rhombohedral Al2 Mo3 Ru3 in R32 was studied in r²SCAN, where its density ρ equals 9.229 g/cm³, its average distance from each atom to its closest neighbor equals 2.496 Å, its unit-cell edge length a equals 6.913 Å, its unit cell dimension c equals 8.413 Å and its mean bond length between the Ru site and its 14 nearest neighbours equals 2.838 Å. rock salt SrO in Fm3̄m (+1.5% uniaxial strain along [001]) was studied in PBEsol+SOC, where its calculated band gap Eg equals 3.16 eV. Measurements on unstrained SrO (Fm-3m) find a band gap of 5.77 eV. Within r²SCAN, rhombohedral In2 O3 in R3̄ (remark: without LO-TO splitting) is found to have a highest-frequency Γ mode without LO–TO splitting of 611 1/cm. In experiments on In2 O3 (cubic bixbyite, Ia-3), the highest zone-centre phonon is 636.2 cm⁻¹ (single crystal, 10 K, Raman spectroscopy). PF3 in Ama2 (at 1 GPa) was studied in LDA (remark: without LO-TO splitting), where its highest-frequency Γ mode without LO–TO splitting equals 831 1/cm. Within HSE06, orthorhombic Hf1 O2 in Pca2₁ (+3.6% shear strain between [100] and [010]) is found to have a calculated min. direct gap of 6.238 eV. In the lab, unstrained Hf1 O2 (phase not stated) shows a smallest direct gap of 5.9 eV. Pt2S2ClF3 in P1 was studied in rVV10, where its lowest optical-branch frequency at the BZ center (negative for an imaginary mode) equals 71.72 1/cm. Ni3Pd in Fmmm was studied in r2SCAN+rVV10, where its density of electronic states g(E) within roughly 0.4 eV on either side of the Fermi level equals 1.174 states/eV per atom, its degree of spin polarisation around EF equals -76.04 % and its largest on-site spin moment equals 0.852 μB. Within GFN1-xTB (tight binding), orthorhombic Cd1 Pb3 Te4 in Pmmm (-2% biaxial strain in the (001) plane) (remark: without LO-TO splitting) is found to have a highest-frequency Γ mode without LO–TO splitting of 156 1/cm. Within PET-OMat-S (machine-learned potential), kotulskite (PdTe) (+2.4% uniaxial strain along [1-100]) (remark: without LO-TO splitting) is found to have a highest-frequency Γ mode without LO–TO splitting of 172 1/cm. BaAl2S4 in I422 was studied in MACE-MPA-0+D3(BJ) (machine-learned potential), where its bulk elastic modulus equals 44 GPa. Within HSE06, hexagonal As2 Cu1 Pt1 Sr2 in P6̄m2 is found to have a density of electronic states g(E) within roughly 0.2 eV on either side of the Fermi level of 0.232 states/eV per atom, a VRH shear modulus G of 37.92 GPa, a Hill-averaged Young's modulus of 96.23 GPa, a C11 of 152.3 GPa, a C12 of 72.23 GPa and a C13 of 28.65 GPa. Pt7Ag in Fm-3m was studied in PET-OMat-S (machine-learned potential), where its formation energy equals -0.01 eV per atom.